Computed values

tetragonal zircon VBiO₄ (I4₁/amd), uniaxially strained by +1.2% along [110] by SevenNet-0 (machine-learned potential) → volume 14.9 Å³ per atom; vs lab value: unstrained VBiO4 (I41/amd): volume 14.63 Å³/atom (diffraction)
Bi₂Pt (P31m), -1% isotropic strain within the (0001) plane by PET-MAD-S 1.6 (machine-learned potential) → volume 26.4 Å³ per atom; vs lab value: unstrained Bi2Pt (Pa-3): volume 25.09 Å³/atom (diffraction)
Ge₂SiN₄ (R3m), +4.5% isotropic strain within the (11-20) plane by PET-OMAD-S (machine-learned potential) → volume 10.1 Å³ per atom
Au2ZnSiS4 (I-42m) by PET-MAD-S 1.6 (machine-learned potential) → volume 20.3 Å³ per atom
Ni₂Fe₃ (C2/m) by DFT-PBE → volume 11.5 Å³ per atom
Zn₂SeTe (P3m1), uniaxially strained by +2% along [0001] by SevenNet-l3i5 (machine-learned potential) → volume 27.0 Å³ per atom
GePbC (P3m1) by PET-OMAD-S (machine-learned potential) → volume 19.2 Å³ per atom
face-centered cubic Ti by spline MEAM (force field) → volume 17.8 Å³ per atom; vs lab value: Ti (P63/mmc): volume 17.64 Å³/atom (diffraction)
MnAl2TiO6 (R3) by DFT-PBEsol → volume 9.6 Å³ per atom
BiScO₃ (R3c) by SevenNet-0 (machine-learned potential) → volume 14.1 Å³ per atom; vs lab value: BiScO3 (C2): volume 13.73 Å³/atom (diffraction)
B₄PAsSb₂ (P3m1) by DFT-PBEsol → volume 15.2 Å³ per atom
BiKO₂ (R-3m), pressurized to 10 GPa by DFT-PBE → volume 16.1 Å³ per atom; vs lab value: BiKO2 (C2/c) at ambient pressure: volume 18.92 Å³/atom (diffraction)
TiAl2 (Cmmm) by DFT-PBE → volume 16.0 Å³ per atom; vs lab value: volume 16.09 Å³/atom (diffraction)
CoMnV₂P₂ (R3m) by PBE+U → volume 12.9 Å³ per atom
Ti2Nb5 (C2/m), +1% biaxial strain in the (001) plane by MACE-MPA-0 (machine-learned potential) → volume 18.0 Å³ per atom
Zn₄GeSiO₈ (I-4), uniaxially strained by +0.75% along [001] by DFT-PBEsol → volume 11.7 Å³ per atom